Q: What does DFT (PBEsol) give for Li2La2Ti3O10 in I4/mmm?
A: The average volume per atom is 11 Å³/atom.

Q: What does DFT (r2SCAN) give for fluorite-type magnesium hydride?
A: The average volume per atom is 9 Å³/atom.
In the lab, MgH2 (P42/mnm) shows a volume of 10.27 Å³/atom (diffraction).

Task: estimate the PET-OMat-S (machine-learned potential) result for CdZnSe2 in P63mc (+1.5% biaxial strain in the (0001) plane).
Answer: average volume per atom 27 Å³/atom

Task: estimate the AM05 result for Ba8Bi2AsP in #38.
Answer: average volume per atom 40 Å³/atom